Computed values

YScCu4 in Immm / r2SCAN / elastic constant (C44) 17.9 GPa / elastic constant (C55) 24.2 GPa / elastic constant (C66) 22.3 GPa
BiInS2 in R3m / HSE06 / theoretical band gap 1.0 eV
As1 Rh1 Ti1 in Pnma / r2SCAN / elastic constant (C11) 271 GPa / elastic constant (C12) 142 GPa / elastic constant (C13) 132 GPa / elastic constant (C22) 283 GPa / elastic constant (C23) 160 GPa / elastic constant (C33) 335 GPa
kesterite AgCuZnSnSe4 / HSE06 / theoretical least direct gap 0.79 eV / theoretical band gap with spin-orbit coupling 0.71 eV / theoretical least direct gap with spin-orbit coupling 0.71 eV [experiment: AgCuZnSnSe4 (alloy, I-4): band gap 1.12 eV (film)]
Na3GdI2Br4 in C2 / r2SCAN+rVV10 / electron density of states mass 30 m_e / effective density of conduction states at 300 K 4.1e+21 per cm³ / distance to the next conduction band of its spin 0.04 eV / distance to the conduction bottom of the other spin 0.90 eV / hole mass 1.3 m_e / hole density of states mass 2.7 m_e
Fe1 Mn2 Ni1 in I-4m2 / r2SCAN / site moments (Fe) 2.66 μB / site moments (Ni) 0.46 μB
In2 P1 Sr6 in P2_1/c / r2SCAN / site moments (In) -0.06 μB
Br6 Rb1 Tl5 in C2/m / r2SCAN+rVV10 / nearest neighbours (Tl–Br) 3.29 Å / nearest neighbours (Rb–Br) 3.35 Å